## Au$_{3}$Ca$_{4}$Pd$_{5}$ (P2/m)
r2SCAN results
formation enthalpy: -0.75 eV/atom

## B$_{2}$IrLuNi$_{2}$ (Cmmm)
r2SCAN results
magnetic moment per atom: 0.00 Bohr magnetons per atom

## rhodium oxyhydroxide (RhO(OH)) (Pmn2$_{1}$)
PBE+D3 results
ρ$_{calc}$: 6.83 g cm⁻³

## Tm(SeO₃)Br (P2₁/m, No. 11)
HSE06 results
remark: 4f levels left out
calculated bandgap: 5.47 eV

## germanium diphosphide (GeP$_{2}$) (Pbam), gap: G0W0, wavelength: 589, thickness: 500
G0W0@r²SCAN results
calculated G0W0 band gap to which the spectrum is shifted: 2.03 eV

## zirconium trihydride (ZrH$_{3}$) (Fm$\bar{3}$m)
PBE results
magnetic moment per atom: 0.00 Bohr magnetons per atom

## PaIr3B2 (P6/mmm)
r2SCAN results
remark: the magnetic order is undecided
largest atomic magnetic moment: 0.78 μB
magnetization: 0.13 T
abs(P(E$_{F}$)): 12 %
ferromagnetic stabilization energy relative to the lowest competing magnetic order: -3 meV per magnetic atom

## InLu$_{2}$O$_{6}$Rb$_{3}$ (C2/m)
HSE06 results
calculated bandgap: 4.44 eV

## Hf$_{3}$Os$_{5}$Sc$_{4}$ (P4/mmm)
r2SCAN results
ρ$_{calc}$: 12.75 g cm⁻³
E$_{compound}$ − E$_{competing}$ phases: 102 meV per atom
cohesion energy: 6.83 eV/atom
D(E$_{F}$): 0.36 per eV per atom

## CoKLaO$_{3}$ (P4/mmm)
r²SCAN+U results
ρ$_{calc}$: 5.37 g cm⁻³
E$_{compound}$ − E$_{competing}$ phases: 117 meV per atom
D(E$_{F}$): 0.02 per eV per atom

## In$_{2}$O$_{6}$RbSb (P1)
HSE06 results
calculated bandgap: 3.99 eV

## elpasolite Cs$_{2}$F$_{6}$KLu
HSE06 results
formation enthalpy: -3.44 eV/atom

## (PI3)(P4O9) (R3m)
r²SCAN+D4 results
formation enthalpy: -1.54 eV/atom

## Au$_{2}$Ho (Imma)
PBE results
remark: 4f moments left out
magnetic moment per atom: 0.00 Bohr magnetons per atom

## B$_{4}$SSnTi$_{4}$ (R3m)
r2SCAN results
magnetic moment per atom: 0.00 Bohr magnetons per atom

## Cr$_{2}$O$_{6}$U (P$\bar{3}$1m)
r²SCAN+U results
magnetic moment per atom: 0.00 Bohr magnetons per atom

## Hg$_{3}$In$_{2}$Te$_{4}$ (C2/c)
r²SCAN+rVV10 results
formation enthalpy: -0.21 eV/atom

## Mg2Si (Cmcm)
PBE results
formation enthalpy: 0.05 eV/atom
expt.: Mg2Si (Fm-3m): formation enthalpy -67 kJ/mol

## CsIO2F2 (Pca21)
HSEsol results
calculated bandgap: 5.71 eV
expt.: band gap 4.5 eV (powder)

## CaLu$_{2}$O$_{5}$Pb (P2$_{1}$/m)
r2SCAN results
magnetic moment per atom: 0.00 Bohr magnetons per atom

## NaOH·4H$_{2}$O (Amm2)
r²SCAN+rVV10 results
ρ$_{calc}$: 1.42 g cm⁻³
E$_{compound}$ − E$_{competing}$ phases: 55 meV per atom
cohesion energy: 3.54 eV/atom

## BrF$_{5}$Fe$_{2}$ (P4/mmm)
r2SCAN results
ρ$_{calc}$: 3.62 g cm⁻³
E$_{compound}$ − E$_{competing}$ phases: 41 meV per atom
cohesion energy: 4.14 eV/atom

## Al$_{2}$B$_{2}$MnO$_{7}$ (R$\bar{3}$)
r²SCAN+U results
ρ$_{calc}$: 2.75 g cm⁻³
E$_{compound}$ − E$_{competing}$ phases: 19 meV per atom

## Ag$_{2}$GeTe$_{3}$ (Imm2)
r²SCAN+rVV10 results
formation enthalpy: -0.04 eV/atom

## high-pressure lithium cobalt phosphate
r²SCAN+U results
ρ$_{calc}$: 3.89 g cm⁻³

## BCo$_{2}$S$_{4}$ (Fd$\bar{3}$m)
PBE results
ρ$_{calc}$: 4.53 g cm⁻³
E$_{compound}$ − E$_{competing}$ phases: 173 meV per atom
cohesion energy: 4.35 eV/atom
D(E$_{F}$): 0.44 per eV per atom

## LiPSr (P$\bar{6}$2m)
PBE results
V/N: 22.5 Å3/atom

## Ni$_{2}$Sc$_{2}$SnTe (P$\bar{4}$m2)
PBE results
magnetic moment per atom: 0.00 Bohr magnetons per atom

## C$_{2}$VW (P6$_{3}$/mmc)
r2SCAN results
magnetic moment per atom: 0.00 Bohr magnetons per atom

## Na2TlSb (Fm-3m)
r2SCAN results
incompressibility: 27 GPa

## dibarium ferrite (Ba$_{2}$Fe$_{2}$O$_{5}$) (Pmma)
r²SCAN+U results
formation enthalpy: -2.34 eV/atom

## ZnO (Pnma)
PBE results
V/N: 14.1 Å3/atom
expt.: ZnO (P63mc): volume 11.90 Å³/atom (298 K, diffraction)